| Compound | Symmetry | Case | Method | V/N [Å³ per atom] | lab value |
|---|---|---|---|---|---|
| BAlSb₂ | P-4m2 | - | PBE | 23.9 | - |
| ordered Cd₀.₅Zn₀.₅S₀.₅Se₀.₅ | P-6m2 | - | LDA | 24.7 | - |
| BaFe₂P₂ | I4/mmm | at 2.5 GPa | PBEsol | 17.0 | BaFe2P2 (I4/mmm) at ambient pressure: volume 18.35 Å³/atom (diffraction) |
| TaZn₂ | Fd-3m | - | PBE | 14.9 | - |